First-principles data

When the (100) face of RbAgO2 [C2/c] (16.3-Å-thick slab) is calculated with DFT (r2SCAN), the ionization energy is 5.32 eV. When a nanosheet of GaSF is calculated with AM05 (remark: doubtful), the ionization energy is 6.81 eV. When the (001) face of InGaTe3 [P21/c] (11.0-Å-thick slab) is calculated with MS1, the ionization energy is 5.26 eV. We ran hybrid DFT (HSE06) on the (100) surface of Cs2PbCl2Br2 [I4/mmm] (11.2 Å film) and found that its ionization energy is 5.99 eV. When the (100) face of Mg2Cd2ZnS5 [Imm2] (4.0-Å-thick slab) is calculated with hybrid DFT (HSE06), the ionization energy is 6.78 eV. When the (001) face of SrY2F8 [C2] (5.1-Å-thick slab) is calculated with DFT (LDA), the ionization energy is 8.55 eV. We ran PBE0@PBE on a nanosheet of orthorhombic germanium(II) sulfide (1 monolayer) and found that its ionization energy is 5.85 eV. In the lab, GeS (orthorhombic (GeS-type, Pnma)) shows an ionisation energy of 5.7 eV (photoemission). When the (100) face of InGaSSe [Pmn21] (11.7-Å-thick slab) is calculated with PBEsol+D3, the ionization energy is 5.67 eV. When the (11-20) face of Ga3Al2PSb4 [R3m] (8.5-Å-thick slab) is calculated with DFT-PBEsol, the ionization energy is 4.83 eV. We ran GAM on a nanosheet of AcPtI and found that its ionization energy is 4.62 eV. We ran DFT (LDA) on the (100) face of Ba5SSe4 [Immm] (9.2-Å-thick slab) and found that its ionization energy is 4.18 eV. We ran r2SCAN+D3(BJ) on a nanosheet of SbAsTe3 [Pnma] (2-layer slab) and found that its ionization energy is 4.93 eV. We ran HISS on the (11-20) face of Zn4SSe3 [P3m1] (7.9-Å-thick slab) and found that its ionization energy is 6.91 eV. We ran DFT-PBEsol on the (11-20) face of InAl3N2P2 [P3m1] (5.3-Å-thick slab) and found that its ionization energy is 5.20 eV. When the (100) face of Pb2HgS3 [C2/m] (6.0-Å-thick slab) is calculated with hybrid DFT (HSE06), the ionization energy is 4.86 eV. We ran DFT-PBEsol on the (101) face of Ag2TeI4 [I4/m] (11.0-Å-thick slab) and found that its ionization energy is 5.48 eV. When the (11-20) face of RbGeO6I [P312] (7.6-Å-thick slab) is calculated with MGGAC, the ionization energy is 6.74 eV. We ran HSE12s on a nanosheet of Sn2TeS6 [P-31m] (4-layer slab) and found that its ionization energy is 6.37 eV. When the (010) face of Na5InO4 [Pmmn] (3.8-Å-thick slab) is calculated with HISS, the ionization energy is 4.72 eV. When the (110) face of LiVSi2O6 clinopyroxene [C2/c] (12.5-Å-thick slab) is calculated with hybrid DFT (HSE06), the ionization energy is 6.22 eV. When the (001) face of lithium hexafluorostannate [P42/mnm] (4.6-Å-thick slab) is calculated with DFT (LDA), the ionization energy is 8.83 eV. When the (010) face of InGa2As2Sb [Cm] (8.4-Å-thick slab) is calculated with DFT-PBEsol, the ionization energy is 4.85 eV. We ran DFT-PBEsol on the (110) face of Cs5AgBr4 [I4/mmm] (7.2-Å-thick slab) and found that its ionization energy is 3.68 eV. When the (010) face of bismuth indate [Pna21] (8.4-Å-thick slab) is calculated with r2SCAN+D3(BJ), the ionization energy is 5.87 eV.